First-principles data

AgSb2AlSe5 [P3m1], sheet, 1 layer by rev-vdW-DF2 → calculated band gap 0.00 eV
Li₂BaMgAsPO₈ [P3, no. 143] by PBEsol+D3 → calculated band gap 4.21 eV
lanthanum iodide (LaI₃) [R3̄, no. 148] by PBE+D3(BJ) → calculated band gap 2.81 eV [expt.: LaI3 (Cmcm): band gap 3.3 eV]
NiS, (001) film, about 14 Å thick by PBE → calculated band gap 0.00 eV
K₂LiLaCl₆ [Fm3̄m, no. 225] by PBE → calculated band gap 4.63 eV
Cr2O5 [Pmmn] by revPBE (remark: doubtful) → calculated band gap 0.50 eV
silver nitrite (AgNO₂) [Imm2, no. 44], 2D form, 1-layer by HSE06@PBE → calculated band gap 2.58 eV
BiSbSeTe₂ [C2/m, no. 12], 2D form, 2-layer by LDA → calculated band gap 0.36 eV
lanthanum monoselenide (LaSe), (001)-cut slab, ca. 9 Å thick, outermost lanthanum exchanged for lutetium by WC → calculated band gap 0.00 eV
Ti₃N₂ (0001) [R3̄c, no. 167], 9.5 Å thick by BLYP → calculated band gap 0.00 eV
ordered Ba₀.₅Ca₀.₅Hf₀.₅Zr₀.₅O₃ [I4̄, no. 82] by mBJ → calculated band gap 4.99 eV
Ca₃SnTa₄O₁₄ [R3̄m, no. 166] by PBE0 → calculated band gap 2.89 eV
BaZn₂As₂, (101)-cut slab, ca. 8 Å thick, in the ordered crystal's own setting, outermost As sites occupied by Bi by PBE → calculated band gap 0.00 eV
SnHf2GeO8 [P2] by HSE06@PBE → calculated band gap 4.82 eV
silicon (Si) [C2/m, no. 12], (001) slab, H-passivated thin film, t = 20.4 Å by HSE06@PBE → calculated band gap 1.17 eV [expt.: bulk Si (Fd-3m): band gap 1.11 eV (300 K)]
TlAlPAs [P3m1] by HSE06 → calculated band gap 0.40 eV
akimotoite (MgSiO3) [R-3] by HSE06@PBE → calculated band gap 8.43 eV [expt.: MgSiO3 (enstatite, Pbca): band gap 8.8 eV (300 K, normal-incidence specular reflectance)]
ReSTe [P6₃mc, no. 186], 2D form, 1-layer by MS2 → calculated band gap 0.00 eV
nickel phosphorus trisulfide (NiPS₃) [C2/m, no. 12], 2D form, 2-layer by LDA (remark: not the ground state) → calculated band gap 0.00 eV [expt.: NiPS3 (C2/m): optical gap 1.42 eV (nanostructure, 17 layers, absorbance onset)]
Pb4S3Se [R-3m], (10-10) surface, 3.7 Å film by revPBE → calculated band gap 1.04 eV
YScAlN₃ [Imm2, no. 44] by PBE → calculated band gap 0.62 eV
BaCuP [P6₃/mmc, no. 194] by PW91 → calculated band gap 0.00 eV
ScVB₂ (100) [Pmn2₁, no. 31], 6.1 Å thick by PBEsol → calculated band gap 0.00 eV
Si₃C (112̄0) [R3m, no. 160], 5.1 Å thick by LDA → calculated band gap 0.00 eV